Benchmark for CePt4P2 (Pnma)

Volume: calculated: r2SCAN 17.1 Å³/atom | experiment: 16.82 Å³/atom (295 K, diffraction)